Calculated properties

- Hg2STe (I-42d), Se substituting for S, 1 in 8: r²SCAN ΔE_sub -0.08 eV
- (001) FeSeS surface (P2_13), slab thickness = 5.5 Å: TASK conduction band minimum below the vacuum level 3.73 eV
- (110) RuW4V5 surface (P4/mmm), slab thickness = 8.6 Å: r²SCAN work function Φ 4.81 eV
- (10-10) AlCo2Si2 surface (P-3m1), slab thickness = 6.7 Å: r²SCAN average nearest-neighbour interatomic distance 2.259 Å, film thickness (nucleus to nucleus) 5.515 Å, smallest interatomic separation 2.246 Å
- Ti2V2ZnAlC2 (Imm2): optPBE-vdW (remark: doubtful: it includes the strain energy of another functional's geometry) enthalpy of formation -0.58 eV per atom
- zinc-blende GaP (F-43m), Na substituting for Ga, 6.25% Na: HSE06 calculated width of the largest electronic gap close to E_F 2.017 eV, calculated gap between the highest occupied and lowest unoccupied levels 0.000 eV [experiment: undoped GaP (F-43m): band gap = 2.26 eV (300 K)]
- Al3NiPtCoZr3 (P3), neutral vacant Zr site, periodic cell with 27 atoms: r²SCAN-L mean density of states in a window of roughly ±0.4 eV centred on E_F 0.608 states/eV per atom
- Tl3Ca (Pm-3m), neutral vacant Tl site, Ca-rich case, periodic cell with 32 atoms: SG4 (remark: doubtful: it includes the strain energy of another functional's geometry) E_f 0.58 eV
- (10-10) In4Ag2PdLa surface (R-3m), slab thickness = 5.4 Å: HSE06 mean density of states in a window of roughly ±0.2 eV centred on E_F 0.421 states/eV per atom
- Pd8V2As (P-1), substitutional Au on the Pd site (next to 1 As), 1 out of 24: r²SCAN+D3(BJ)-ATM+SOC mean density of states in a window of roughly ±0.4 eV centred on E_F 0.717 states/eV per atom
- LaBa5O6 (C2/m), neutral vacant Ba site (site 2 of 3), 36 atoms per supercell, pure elements as reference: r²SCAN E_f 0.99 eV
- Al2In5Sb7 (P1): r²SCAN lattice parameter along the a axis 7.889 Å, unit-cell parameter b 7.878 Å, c lattice constant 16.40 Å
- Ga4TeSe2S (P3m1), substitutional Cl on the S site, 1 out of 4: rev-vdW-DF2 (remark: doubtful: the moment doesn't fit the electron count, so bands are partly filled on this k-mesh) net spin magnetisation per cell 0.556 μ_B, largest local magnetic moment (spin contribution) 0.043 μ_B
- (110) BiAgSr2 surface (Fm-3m), slab thickness = 11.2 Å: r²SCAN surface energy 0.54 J/m2
- Pt2Ru3 (I4/mmm), neutral vacant Pt site, Pt-rich case, periodic cell with 25 atoms: SCAN (remark: doubtful: it includes the strain energy of another functional's geometry) E_f 2.56 eV
- Bi3Ca3As2PSeS2 (P1): PBEsol bulk modulus K 57 GPa
- CaTiO3 (R-3), neutral Ca-on-Ti antisite, 40-atom cell: LDA net spin magnetisation per cell 2 μ_B, largest local magnetic moment (spin contribution) 0.508 μ_B
- vanadium ditelluride (R3m), 2D slab, layer number N = 1: vdW-DF2 valence band maximum below the vacuum level 5.40 eV
- Ru6NbTi5 (Immm), neutral vacant Ti site (site 2 of 3), periodic cell with 24 atoms: HISS mean density of states in a window of roughly ±0.4 eV centred on E_F 0.186 states/eV per atom
- WPd2Ag (P4/mmm): EAM (force field) atomic volume 16.4 Å³ per atom
- (100) Ca4Sb2N surface (I4/mmm), slab thickness = 9.5 Å: r²SCAN+SOC (remark: doubtful: it includes the strain energy of another functional's geometry) surface energy 0.79 J/m2
- (10-10) Cu3Mg2P surface (P6_3/mmc), slab thickness = 12.9 Å: HSE06 (remark: doubtful: it includes the strain energy of another functional's geometry) surface energy 1.02 J/m2
- Ni2CoPtGe4 (Pm): PET-OMat-S (machine-learned potential) transverse acoustic velocity v_T in polycrystalline form 2.311 km/s, Debye temperature (elastic) 317.5 K
- Pt4Mo (I4/m): BEEF-vdW mean density of states in a window of roughly ±0.4 eV centred on E_F 0.906 states/eV per atom